DFT results

formula; symmetry; system; method; remark; result; experiment
Sr₂TiNbO₆; No. 123; -; SCAN; -; N(E) within ~0.2 eV of E_F 0.214 states/eV per atom; -
cubic SrSnO₃; -; -; r²SCAN; -; volume per atom 13.5 Å^3/atom; SrSnO3 (Pnma): volume 13.13 Å³/atom (diffraction)
SrAl2Si2; P-3m1; -; GGA-PBEsol; -; N(E) within ~0.2 eV of E_F 0.151 states/eV per atom; -
Pb₂SbVO₆; No. 25; -; LAK; -; net magnetic moment μ 0.10 Bohr magnetons per atom; -
Mn₃Ni₂Si; No. 227; (001) biaxial strain, ε = +1%; GGA-PBEsol; -; volume per atom 12.3 Å^3/atom; -
Mg₃Se₂Te; No. 156; (0001) biaxial strain, ε = +0.75%; HSE; -; calculated lowest direct bandgap 2.590 eV; -
Al₃As₂Bi; No. 156; -; PET-MAD-S 1.6 (machine-learned potential); -; formation energy from the elements -0.35 eV atom⁻¹; -
SiO₂; No. 33; -; BKS (force field); doubtful: it relaxed to a cell whose proportions differ from the given one's by over 8%; wavenumber of the lowest-lying optical phonon at the Brillouin zone centre (negative if imaginary) -56.79 cm-1; -
GeSi₂O₆; No. 5; +2.4% uniaxial strain parallel to [001]; GGA-PBEsol; -; "longest Si bond length in the first coordination shell 1.632 Å; average lateral strain -0.446 %"; -
Mn₂VSbSe₅; -; nanosheet; GGA-PBE; -; "N(E) within ~0.2 eV of E_F 0.512 states/eV per atom; DOS spin polarization near E_F 58.01 %; largest on-site spin moment 4.050 μ_B"; -
ZnFeO2; P4/mmm; on the lattice of CdFeO2; r²SCAN; -; net magnetic moment μ 0.95 Bohr magnetons per atom; -
PtCu; No. 123; 9 GPa; GGA-PBE; -; wavenumber of the lowest-lying optical phonon at the Brillouin zone centre (negative if imaginary) 162.7 cm-1; -